* MgZnO2 (space group Pmc21), -1% uniaxial strain along [100]: PET-OMat-S+D3(BJ) (machine-learned potential) (remark: without LO-TO splitting) highest zone-center phonon frequency 555 cm-1
* B8NAs4Sb3 (space group P3m1): PET-OMat-S (machine-learned potential) (remark: without LO-TO splitting) highest zone-center phonon frequency 874 cm-1
* SiO2 (silicon(IV) oxide) (space group P6322, hexagonal), +2.4% isotropic strain within the (0001) plane: GGA-PBE (remark: without LO-TO splitting) highest zone-center phonon frequency 1224 cm-1; vs observed: unstrained SiO2 (rutile (stishovite), P42/mnm): highest zone-centre phonon 967 cm⁻¹ (Raman scattering)
* LaIr3Ge2 (space group P6/mmm): GGA-PBEsol (remark: without LO-TO splitting) highest zone-center phonon frequency 272 cm-1
* Ba2ZrRuO6 (space group P4/mmm): SevenNet-0 (machine-learned potential) (remark: without LO-TO splitting) highest zone-center phonon frequency 621 cm-1
* Cs2SnI6 (space group Fm-3m), -1% uniaxial strain along [111]: GGA-PBE (remark: without LO-TO splitting) highest zone-center phonon frequency 150 cm-1
* AgCuSe (silver copper selenide) (space group P4/nmm, tetragonal): PET-OMAD-S (machine-learned potential) (remark: without LO-TO splitting) highest zone-center phonon frequency 188 cm-1
* NbZn3 (space group Pm-3m, cubic), lattice parameters set to MnZn3 values: MACE-MPA-0 (machine-learned potential) (remark: without LO-TO splitting) highest zone-center phonon frequency 282 cm-1